Computed values

Compound; Space group; Case; Theory; Result; expt.
In2GaAlO6; R3, no. 146; cadmium on the indium site (Cd(In)) (site 2 of 2), 1 in 8; PBEsol; "unit cell dimension a 5.181 Å; length of lattice vector c 14.10 Å; average distance from the dopant site to its 6 nearest neighbors 2.277 Å; relative change in volume per atom 0.490 %"; -
Ge2Si3; C2/m, no. 12; -; PBEsol; "unit cell dimension a 6.758 Å; b 3.904 Å; length of lattice vector c 16.06 Å"; -
In5AlN4As2; Cm, no. 8; tin on the indium site (Sn(In)) (next to 4 N), 1 in 15; PBEsol; "unit cell dimension a 6.424 Å; b 11.26 Å; length of lattice vector c 6.434 Å; average distance from the dopant site to its 4 nearest neighbors 2.253 Å; relative change in volume per atom 0.333 %"; -
GaAlSbBi; R3m, no. 160; germanium on the antimony site (Ge(Sb)), 1 in 7; PBE; "unit cell dimension a 4.433 Å; average distance from the dopant site to its 4 nearest neighbors 2.514 Å"; -
CoPdTe4; P2/m, no. 10; -; LDA; "unit cell dimension a 5.134 Å; b 3.840 Å; length of lattice vector c 6.775 Å"; -
zinc blende SiGe; F-43m, no. 216; phosphorus on the silicon site (P(Si)), 1 in 16; PBE; "unit cell dimension a 5.595 Å; average distance from the dopant site to its 4 nearest neighbors 2.439 Å; relative change in volume per atom -0.137 %"; -
Ba2ZrSnO6; P4/mmm, no. 123; indium on the zirconium site (In(Zr)), 1 in 4; r2SCAN; "unit cell dimension a 5.902 Å; length of lattice vector c 4.189 Å; average distance from the dopant site to its 6 nearest neighbors 2.147 Å; relative change in volume per atom 0.628 %"; -
Sc2InN3; I4/mmm, no. 139; -; PBE; "unit cell dimension a 3.236 Å; length of lattice vector c 13.83 Å; ρ 5.657 g/cm3; mean NN distance 2.238 Å; shortest interatomic distance 2.213 Å"; -
Ta6SnGe; Pm-3, no. 200; -; PBEsol; unit cell dimension a 5.194 Å; -
ThTc2Si2; I4/mmm, no. 139; lanthanum on the thorium site (La(Th)), under +1.6% of biaxial strain in the (001) plane (on the ordered crystal's own axes), 1 in 5; PBEsol; "unit cell dimension a 4.259 Å; length of lattice vector c 9.674 Å; average distance from the dopant site to its 18 nearest neighbors 3.288 Å; relative change in volume per atom 0.408 %"; -
In3PAs2; C2; -; LDA; "unit cell dimension a 13.29 Å; b 5.942 Å; length of lattice vector c 8.421 Å; ρ 5.527 g/cm3; mean NN distance 2.555 Å; lattice parameter β (conventional cell) 108.4 degrees"; -
GaB3Sb4; Pmm2, no. 25; -; PBE; "unit cell dimension a 3.867 Å; b 7.818 Å; length of lattice vector c 5.527 Å; ρ 5.854 g/cm3; mean NN distance 2.344 Å; average distance d_avg from Ga to the 4 nearest atoms 2.581 Å"; -
Sn2S3Se; P3m1, no. 156; bromine on the sulfur site (Br(S)) (site 3 of 3), 1 in 12; PBE+D3(BJ); "unit cell dimension a 3.732 Å; length of lattice vector c 11.78 Å; average distance from the dopant site to its 3 nearest neighbors 2.867 Å; relative change in volume per atom 2.038 %"; -
Zn3WN4; Pmn21; -; r2SCAN; "unit cell dimension a 6.524 Å; b 5.647 Å; length of lattice vector c 5.318 Å; ρ 7.391 g/cm3; mean NN distance 1.932 Å; average distance d_avg from Zn to the 4 nearest atoms 2.039 Å"; a = 6.56, b = 5.681, c = 5.324 Å (synchrotron powder XRD, on the paper's own axes)
TaO2F; P42/mmc, no. 131; -; PBEsol; "unit cell dimension a 3.944 Å; length of lattice vector c 7.717 Å; ρ 6.418 g/cm3; mean NN distance 1.951 Å; average distance d_avg from Ta to the 6 nearest atoms 1.958 Å"; -
Cu3PTe4; I-42m, no. 121; mercury on the copper site (Hg(Cu)) (site 1 of 2), 1 in 12; r2SCAN; "unit cell dimension a 6.000 Å; length of lattice vector c 11.68 Å; average distance from the dopant site to its 4 nearest neighbors 2.832 Å; relative change in volume per atom 2.704 %"; -
Cu3Au-type NiPt3; -; zinc on the platinum site (Zn(Pt)), 8.33% Zn; PBEsol; "unit cell dimension a 3.814 Å; average distance from the dopant site to its 12 nearest neighbors 2.684 Å; relative change in volume per atom -0.880 %"; -
wurtzite AlP; P63mc, no. 186; tin on the aluminum site (Sn(Al)), 25% Sn; LDA; "unit cell dimension a 3.872 Å; length of lattice vector c 6.662 Å; average distance from the dopant site to its 4 nearest neighbors 2.595 Å; relative change in volume per atom 7.615 %"; -
Pb3ZrTi2O9; Pm; Hf substituting for Ti (5-fold site), 1 in 4; PBEsol; "unit cell dimension a 5.790 Å; b 4.005 Å; length of lattice vector c 9.014 Å; average distance from the dopant site to its 5 nearest neighbors 2.042 Å; relative change in volume per atom 1.611 %"; -
zinc blende HfC; F-43m, no. 216; aluminum on the hafnium site (Al(Hf)), 1 in 16; PBE; "unit cell dimension a 5.016 Å; average distance from the dopant site to its 4 nearest neighbors 2.104 Å; relative change in volume per atom -1.438 %"; -
TaW3; Cmmm, no. 65; -; PBEsol; "unit cell dimension a 3.176 Å; b 4.505 Å; length of lattice vector c 8.982 Å; ρ 18.93 g/cm3; mean NN distance 2.725 Å; shortest interatomic distance 2.715 Å"; -
GaAlN2; P3m1; under +0.5% of biaxial strain in the (0001) plane; PBEsol; "unit cell dimension a 3.162 Å; length of lattice vector c 5.083 Å"; -
TaNbAsP; Imm2, no. 44; hafnium on the niobium site (Hf(Nb)), 1 in 9; PBEsol; "unit cell dimension a 3.357 Å; b 3.401 Å; length of lattice vector c 11.48 Å; average distance from the dopant site to its 6 nearest neighbors 2.596 Å; relative change in volume per atom 0.640 %"; -
CdZnSn2O6; R3, no. 146; -; PBEsol; "unit cell dimension a 5.415 Å; length of lattice vector c 14.42 Å"; -
YInAlN3; Imm2, no. 44; -; PBE; "unit cell dimension a 3.213 Å; b 4.725 Å; length of lattice vector c 9.648 Å; ρ 6.183 g/cm3; mean NN distance 2.192 Å; average distance d_avg from Y to the 6 nearest atoms 2.366 Å"; -
TaMoS4; Cm; -; PBE+D3(BJ); "unit cell dimension a 11.90 Å; b 3.235 Å; length of lattice vector c 5.614 Å; ρ 6.306 g/cm3; mean NN distance 2.421 Å; lattice parameter β (conventional cell) 99.04 degrees"; -
CdZn2S2Te; P3m1, no. 156; -; PBEsol; "unit cell dimension a 4.036 Å; length of lattice vector c 20.13 Å"; -
hexagonal CsNiF3; P63/mmc; -; PBEsol; "unit cell dimension a 6.159 Å; length of lattice vector c 5.202 Å"; a = 6.23, c = 5.22 Å (BaNiO3 type)
WMo3S8; Pmm2, no. 25; rhenium on the molybdenum site (Re(Mo)) (site 3 of 3), 1 in 6; PBE+D3(BJ); "unit cell dimension a 3.142 Å; b 12.05 Å; length of lattice vector c 5.443 Å; average distance from the dopant site to its 6 nearest neighbors 2.397 Å; relative change in volume per atom -0.873 %"; -
inverse spinel MgGa2O4; Imma, no. 74; zinc on the gallium site (Zn(Ga)) (6-fold site), 1 in 8; PBEsol; "unit cell dimension a 5.856 Å; b 5.923 Å; length of lattice vector c 8.252 Å; average distance from the dopant site to its 6 nearest neighbors 2.056 Å; relative change in volume per atom 0.551 %"; -
Ge2SSe; P21/m, no. 11; -; rev-vdW-DF2; "unit cell dimension a 4.353 Å; b 3.790 Å; length of lattice vector c 10.76 Å; ρ 4.796 g/cm3; mean NN distance 2.495 Å; lattice parameter β (conventional cell) 90.65 degrees"; -
Cu4InGa3O8; P2/m; -; r2SCAN; "unit cell dimension a 5.305 Å; b 3.044 Å; length of lattice vector c 11.47 Å; lattice parameter β (conventional cell) 90.26 degrees"; -